First-principles data

Compound & Space group & System & Theory & Remark & Result & measured \\
\hline
niobium(IV) selenide & - & two-dimensional structure, +2.4% in-plane biaxial strain & DFT-PBE & without LO-TO splitting & highest zone-center phonon frequency 268 cm-1 & - \\
vanadium(III) oxide bromide & - & two-dimensional structure, +4% in-plane biaxial strain & optB86b-vdW+U & - & electron affinity 6.18 eV & - \\
Be$_2$RuPt & P4/mmm, No. 123 & P = 2 GPa & DFT-PBEsol & - & density of states within about 0.2 eV of the Fermi level 0.586 states/eV per atom; mean Fermi velocity 5.001 10⁵ m/s & - \\
ScAgO2 & R3m & - & DFT-PBE & doubtful & hole mass (harmonic mean over directions) 0.935 m_e & - \\
Cd2Zn3Se2Te3 & R3m & - & DFT-PBEsol & doubtful: the gap is so narrow that the bands may be inverted & mean electron effective mass 0.07 m_e & - \\
Ga$_{2}$InAlO$_{6}$ & P-3m1 & - & DFT-PBEsol & - & volume 10.7 Å³/atom & - \\
WN & P-62m & - & DFT-PBEsol & - & density of states within about 0.2 eV of the Fermi level 0.816 states/eV per atom & - \\
SnAuLu & F-43m & - & MACE-MPA-0 (machine-learned potential) & - & lowest optical phonon at the zone centre (negative if imaginary) 115.8 cm⁻¹ & - \\
AlGaPAs & P3m1 & +1% biaxial strain parallel to (0001), zero out-of-plane strain & DFT-PBEsol & - & hole mass (harmonic mean over directions) 0.197 m_e; energy relative to the unstrained cell 2.433 meV/atom; mean in-plane stress, positive in tension 1.879 GPa & - \\
zirconium titanate & Cmmm & (100) biaxial strain, ε = +1.6% & DFT-PBEsol & - & energy relative to the unstrained cell 8.759 meV/atom; mean in-plane stress, positive in tension 7.731 GPa & - \\
Y2Ti2O5S2 & I4/mmm & - & DFT-PBEsol & - & volume 14.5 Å³/atom & - \\
CoMnY & Imma & (001) biaxial strain, ε = -2% & DFT-PBEsol & - & longest distance from Co to its first shell of neighbours 2.938 Å; strain normal to the (001) plane 2.382 % & - \\
Ruddlesden-Popper MnSr$_{2}$O$_{4}$ & - & - & DFT-PBE & - & volume 13.2 Å³/atom & volume = 12.80 Å³/atom (diffraction) \\
TiZrSi$_{2}$ & P2$_{1}$/m & - & SevenNet-0 (machine-learned potential) & - & volume 16.4 Å³/atom & - \\
Li2AgSn & F-43m & - & DFT (LDA) & - & volume 16.2 Å³/atom & volume = 17.58 Å³/atom (diffraction) \\
HfSnO$_{3}$ & R-3 & (0001) biaxial strain, ε = -4.5% & rev-vdW-DF2 & - & strain normal to the (0001) plane 5.074 % & - \\
Si$_{7}$C$_{3}$Ge$_{4}$ & Imm2 & at a pressure of 5 GPa & DFT (LDA) & - & density of states within about 0.4 eV of the Fermi level 0.112 states/eV per atom & - \\
Al$_{4}$ZnMgS$_{8}$ & F-43m & - & MACE-MPA-0 (machine-learned potential) & - & formation energy -1.10 eV/atom & - \\
InTlNb$_{6}$ & Pm-3 & - & LAK & - & density of states within about 0.2 eV of the Fermi level 1.313 states/eV per atom & - \\
Ni$_{2}$Co$_{3}$Si$_{10}$ & I4/mmm & - & DFT-PBE & - & lattice constant a 3.799 Å; lattice constant c 26.91 Å; density 4.917 g/cm³; mean distance to the nearest neighbour 2.315 Å; shortest distance from Co to its first shell of neighbours 2.300 Å; longest distance from Co to its first shell of neighbours 2.336 Å & - \\
GaInN$_{2}$ & P3m1 & (10-10) biaxial strain, ε = +2% & GFN1-xTB (tight binding) & - & lowest optical phonon at the zone centre (negative if imaginary) 80.39 cm⁻¹ & - \\
titanium(IV) sulfide & P6$_{3}$/mmc & uniaxially strained by -1% along [0001] & rVV10 & - & lowest optical phonon at the zone centre (negative if imaginary) 26.27 cm⁻¹ & - \\
Nb$_{5}$N$_{6}$ & P6$_{3}$/mcm & - & DFT-PBEsol & doubtful & density of states within about 0.4 eV of the Fermi level 0.286 states/eV per atom & - \\
NbTiZrN$_{3}$ & Imm2 & (001) biaxial strain, ε = -1.6% & CHGNet 0.3.0 (machine-learned potential) & - & volume 10.8 Å³/atom & - \\
ScGe2SbS5 & P3m1 & - & DFT-PBEsol & doubtful: it includes the strain energy of another functional's geometry & formation energy -0.73 eV/atom & - \\
cubic strontium zirconium oxide & - & - & PET-MAD-S 1.6 (machine-learned potential) & without LO-TO splitting & highest zone-center phonon frequency 557 cm-1 & - \\
Cu$_{4}$AgNi & Pm & - & SevenNet-l3i5 (machine-learned potential) & - & lowest optical phonon at the zone centre (negative if imaginary) 49.63 cm⁻¹ & - \\
PbRu3O8 & Cmmm & -0.5% biaxial strain in the (001) plane & SevenNet-0 (machine-learned potential) & - & energy relative to the unstrained cell 0.361 meV/atom; mean in-plane stress, positive in tension -1.009 GPa & - \\
zirconium oxide & P4$_{2}$/nmc & at a pressure of 5 GPa & GW (G0W0@PBE) & - & theoretical band gap 5.58 eV & ZrO2 (tetragonal, P42/nmc) at ambient pressure: band gap = 5.8 eV \\
Cs4ZnCl6 & Im-3m & +1.5% uniaxial strain along [001] & PET-OMat-S (machine-learned potential) & - & volume 43.7 Å³/atom & - \\
gamma′-NiFe$_{3}$N & - & uniaxially strained by +1.5% along [110] & DFT (LDA) & doubtful: it includes the strain energy of another functional's geometry & energy relative to the unstrained cell 6.415 meV/atom & - \\
A-lanthanum(III) oxide & - & uniaxially strained by +2% along [11-20] & DFT-r2SCAN & - & theoretical smallest direct gap 4.394 eV & La2O3 (C-form, Ia-3): optical gap = 5.6 eV (film, onset of strong absorption, UV absorption edge) \\